Zr4Ti4Ag3Au intermetallic in No. 107 | SOGGA | V/N 18.3 Å³ per atom
Zr8NiPdGa2 intermetallic in No. 89 | hybrid DFT (HSE06) | density of states N(E) averaged over approximately EF ± 0.4 eV 0.865 states/eV per atom
C16H4F10N4 in No. 2 | r2SCAN+D3(BJ) | maximum distance from H to its first-shell neighbors 1.084 Å
KCs3I4 in Cmmm | hybrid DFT (HSE06) | theoretical VBM–CBM gap 4.79 eV
Pb2SiTeSe3 in No. 11, fixed Ba2SiTeSe3 cell | DFT (r2SCAN) | electron effective mass 0.37 m_e
MgNi6As4 (magnesium nickel arsenide) in No. 187 | PBEsol+DMFT | largest local d moment surviving at long times in the paramagnet 0.055 μ_B | largest instantaneous d-shell moment m_inst 1.000 μ_B | m*/m_band 1.281
CsUAgS3 in Cmcm | DFT (PBEsol) | mass per unit volume 6.052 g/cc | average distance from each atom to its closest neighbor 2.669 Å | lattice parameter a 4.040 Å | unit-cell edge length b 15.15 Å | c-axis length 10.31 Å | S-site bond distance averaged over the first neighbor shell 2.616 Å [expt.: a = 4.098, b = 15.168, c = 10.505 Å (153 K, diffraction, on the paper's own axes)]
Fe5Co4Pt in P4/mmm | PET-OMat-S (machine-learned potential) | V/N 12.0 Å³ per atom
PuAl2 intermetallic in No. 191 | DFT (PBEsol) (remark: not the ground state; without LO-TO splitting) | highest Γ-point phonon frequency 326 cm⁻¹
Ta2Ge (tantalum germanide) in No. 139 | PBEsol+SOC | density of states N(E) averaged over approximately EF ± 0.2 eV 0.488 states/eV per atom | Fermi-surface average of vF 5.013 10⁵ m/s
Np2Te5 (neptunium telluride) in No. 137, +0.5% axial strain in the [110] direction | DFT (PBEsol) | lattice parameter a 5.939 Å | c-axis length 10.96 Å | mass per unit volume 9.551 g/cc | average distance from each atom to its closest neighbor 2.995 Å | minimum first-shell coordination distance d_min of Te 2.899 Å | maximum distance from Te to its first-shell neighbors 3.367 Å
Sc6NiPt3Cu6 intermetallic in No. 174, 6 GPa | hybrid DFT (HSE06) | theoretical VBM–CBM gap 0.00 eV
CuScS2 (copper scandium sulfide) in No. 115 | DFT (PBEsol) | lowest photon energy hν with α ≥ 10 μm⁻¹ 2.034 eV | R(589 nm) 41.45 % | refractive index n (λ = 589 nm) 4.477 | extinction coefficient at 589 nm 0.767 | refractive index n (λ = 193 nm) 1.766 | extinction coefficient at 193 nm 1.476
GdPdSn in P-62m, on the lattice of GdPdAl | DFT (PBEsol) | magnetic moment per atom 2.38 μ_B/atom
AuBiTe (gold bismuth telluride) in No. 15, biaxially strained by +1.6% in the (001) plane | hybrid DFT (HSE06) | theoretical VBM–CBM gap 0.50 eV
CrPt7 intermetallic in No. 139, -1.5% axial strain in the [001] direction | SevenNet-l3i5 (machine-learned potential) | elastic strain energy 1.381 meV/atom | uniaxial stress σ (positive in tension) -1.872 GPa
perovskite MgGeO3 | SCAN | electron effective mass 0.40 m_e
Be3HgZn3Te7 (beryllium mercury zinc telluride) in No. 160 | hybrid DFT (HSE06) | theoretical VBM–CBM gap 1.80 eV
post-aragonite CaCO3 in No. 59, 8 GPa | DFT (r2SCAN) | V/N 9.7 Å³ per atom [expt.: CaCO3 (R-3c) at ambient pressure: volume 12.27 Å³/atom (diffraction)]
ScTa2In3 intermetallic in No. 65 | MS2 | density of states N(E) averaged over approximately EF ± 0.2 eV 0.593 states/eV per atom
ReFe2Al intermetallic in No. 216, fixed MnFe2Al cell | DFT (LDA) (remark: doubtful: the run may have ended in a false, metastable or unconverged electronic or spin state) | density of states N(E) averaged over approximately EF ± 0.2 eV 0.785 states/eV per atom | maximum local spin moment 1.490 μ_B
RbAlS2 (rubidium aluminum sulfide) in No. 15 | DFT (LDA) (remark: doubtful) | electron effective mass 0.30 m_e
CoCuAs in F-43m | DFT (r2SCAN) | K0 151 GPa
MgMnCoPt in P-42m, +2% biaxial strain in the (100) plane, other dimensions held | DFT (r2SCAN) | density of states N(E) averaged over approximately EF ± 0.4 eV 0.646 states/eV per atom | spin polarization P close to the Fermi level -41.86 % | maximum local spin moment 3.819 μ_B | elastic strain energy 9.157 meV/atom | average in-plane normal stress (+ tensile, − compressive) 4.862 GPa